Simulation summary

Mo2SSe3, sheet, +1.5% uniaxial strain along a shortest lattice vector; HSE06@PBE (remark: doubtful); ionization energy 5.41 eV
trigonal TlAu3NI in #156; PET-OMAD-S (machine-learned potential); bulk modulus 25 GPa
trigonal PbSiC2 in #156, -1% (10-10) biaxial strain; GGA-PBE; volume 14.1 Å³/atom
Li2TaNbO6 in R-3, +2.4% biaxial strain in the (0001) plane; GGA-PBEsol; strain normal to the (0001) plane -1.681 %
Ge3SiO8 in C2/m, +2.25% uniaxial strain along [100]; PBE+D3(BJ); mean electron mass 0.28 m_e
orthorhombic CuTaS3 in #62, +1.5% (001) biaxial strain; r²SCAN; volume 20.3 Å³/atom; vs experimental value: unstrained CuTaS3 (Pnma): volume 19.80 Å³/atom (diffraction)
monoclinic K4AgAuBi2 in #12; GGA-PBE; hole mass (harmonic mean over directions) 1.152 m_e
MoSe2, freestanding sheet, uniaxial strain of +1% parallel to the shortest primitive vector, no Poisson relaxation; HSE03; theoretical band gap 1.69 eV
monoclinic Mg2HgZnTe4 in #8; GGA-PBE; theoretical band gap 0.95 eV
rhombohedral YAl3O6 in #146, +1.6% uniaxial strain parallel to [0001]; PET-OMAD-S (machine-learned potential); energy relative to the unstrained cell 2.195 meV/atom; uniaxial stress, positive in tension 4.629 GPa
BePbS2 in P4/mmm; PET-OMat-S (machine-learned potential); elastic constant C44 24.93 GPa; Poisson's ratio (Hill average) 0.274; longitudinal speed of sound in a polycrystal 4.371 km/s; transverse speed of sound in a polycrystal 2.439 km/s; elastic Debye temperature 292.6 K
CdCl2 in R-3m, +4.5% biaxial strain in the (0001) plane; HSE06@PBE; theoretical band gap 4.33 eV; vs experimental value: unstrained CdCl2 (R-3m): band gap 6.4 eV (single crystal, near-normal-incidence reflectance)